DFT results

Al2Ca5Sb6 (Pbam) by r²SCAN+rVV10 => lattice thermal conductivity along the most conductive direction at room temperature (BTE, r2SCAN) 2.80 W/mK
Cd4Se3S (Pmn21) by r²SCAN+rVV10 => lattice thermal conductivity along the most conductive direction at room temperature (BTE, r2SCAN) 4.96 W/mK
SrCaPb (Pnma) by DFT (r2SCAN) => lattice thermal conductivity along the most conductive direction at room temperature (BTE, r2SCAN) 1.54 W/mK
BaC4O4 (I4/mcm) by DFT (r2SCAN) => lattice thermal conductivity along the most conductive direction at room temperature (BTE, r2SCAN) 4.49 W/mK
orthorhombic MgSiN2 (Pna21), temperature: 300, grain: 1000 by DFT (r2SCAN) => lattice thermal conductivity along the most conductive direction at room temperature (BTE, r2SCAN) 60.88 W/mK, direction-averaged phonon thermal conductivity of the isotopically pure crystal at room temperature from the Boltzmann transport equation with r2SCAN 61.01 W/mK, four-phonon contribution to the total scattering rate of heat-carrying phonons at room temperature (BTE, r2SCAN) 2.0 %, phonon MFP at 50% of cumulative κL at room temperature from the Boltzmann transport equation with r2SCAN 216.4 nm, r2SCAN phonon thermal conductivity in the a direction at room temperature from Boltzmann transport theory 53.60 W/mK, κph(300 K) parallel to b from the Peierls–Boltzmann equation at the r²SCAN level 60.88 W/mK [experiment: thermal conductivity 23 W/(m K) (polycrystal, 300 K)]
BaH2 (Pnma) by DFT (r2SCAN) => lattice thermal conductivity along the most conductive direction at room temperature (BTE, r2SCAN) 5.78 W/mK
GeTe2O6 (P21/c) by DFT (r2SCAN) => lattice thermal conductivity along the most conductive direction at room temperature (BTE, r2SCAN) 11.24 W/mK
Al2ZnGeN4 (I-42m) by DFT (r2SCAN) => lattice thermal conductivity along the most conductive direction at room temperature (BTE, r2SCAN) 82.09 W/mK
NaGe3SbTe5 (R3m) by r²SCAN+rVV10 => lattice thermal conductivity along the most conductive direction at room temperature (BTE, r2SCAN) 1.27 W/mK
chalcopyrite InLiTe2 by r²SCAN+rVV10 => lattice thermal conductivity along the most conductive direction at room temperature (BTE, r2SCAN) 5.30 W/mK
ilmenite NaBiO3 (R-3) by DFT (r2SCAN) => lattice thermal conductivity along the most conductive direction at room temperature (BTE, r2SCAN) 6.48 W/mK
O3-ScNaO2 (R-3m) by DFT (r2SCAN) => lattice thermal conductivity along the most conductive direction at room temperature (BTE, r2SCAN) 15.43 W/mK